Simulation summary

formula, symmetry, system, functional, remark, volume [Å³ per atom], measured
rock-salt ScSb, Fm-3m, -, DFT-r2SCAN, -, 25.4, volume = 25.14 Å³/atom (diffraction)
tetragonal GeBiGaTe4, "I-4m2, No. 119", -, PET-OMat-S (machine-learned potential), -, 32.0, -
RuFe2Pd, P4/mmm, -, DFT-PBEsol, not the ground state, 13.0, -
triclinic ordered Al0.75In1.25O3, "P1, No. 1", -, DFT-PBE, -, 10.9, -
trigonal TaSi3C4, "P3m1, No. 156", -, PET-MAD-S 1.6 (machine-learned potential), -, 11.3, -
orthorhombic ordered Zr0.5Ti0.5O2, "Pnc2, No. 30", -, PBE+U+D3(BJ)-ATM, -, 11.5, -
trigonal W3O, "P-31c, No. 163", -, PET-OMAD-S (machine-learned potential), -, 13.4, -
monoclinic FePtNi2, "P2/m, No. 10", -, SevenNet-0 (machine-learned potential), -, 12.4, -
orthorhombic titanium orthosilicate, "Cmmm, No. 65", (001) in-plane biaxial strain of +1%, DFT-PBE, -, 9.5, -
Ba2Al4AsP3, P21, -, PBE+D4, -, 23.9, -
hcp potassium, -, -, PET-OMAD-S (machine-learned potential), -, 71.0, K (Im-3m): volume = 75.62 Å³/atom (diffraction)
cubic BaSrZrSnO6, "F-43m, No. 216", -, DFT-PBEsol, -, 14.0, -
hexagonal diamond silicon, -, -, PET-OMAD-S (machine-learned potential), -, 20.0, Si (Fd-3m): volume = 20.02 Å³/atom (diffraction)
trigonal Cd3Se2Te, "P-3m1, No. 164", -, PET-OMat-S (machine-learned potential), -, 25.4, -
Nb5Si3, P63/mcm, -, PET-MAD-S 1.6 (machine-learned potential), -, 16.2, Nb5Si3 (I4/mcm): volume = 16.03 Å³/atom (diffraction)
trigonal SnSi5C6, "P3m1, No. 156", -, DFT-PBEsol, -, 11.2, -
orthorhombic Y2NBr3, "Ibam, No. 72", P = 1.5 GPa, SevenNet-l3i5 (machine-learned potential), -, 24.3, -
Sc2In2BN5, R3m, -, MACE-MPA-0 (machine-learned potential), -, 11.1, -
titanium nitride, -, -, WC, -, 9.4, volume = 9.49 Å³/atom (diffraction)
cubic RuSi2, "Fm-3m, No. 225", -, rSCAN, -, 14.9, -
monoclinic Fe7Co5Ni2, "P2/m, No. 10", -, PET-OMat-S (machine-learned potential), -, 11.5, -
trigonal ordered In0.5Ga0.5S0.5Se0.5, "P3m1, No. 156", (0001) in-plane biaxial strain of +1.2%, PBE+D3(BJ), -, 25.8, -
rhombohedral ordered Ga0.25In0.75P0.5Sb0.5, "R3m, No. 160", -, DFT-PBE, -, 29.9, -
rhombohedral Mo6NiS8, "R-3, No. 148", P = 8 GPa, PET-OMat-S (machine-learned potential), -, 16.3, -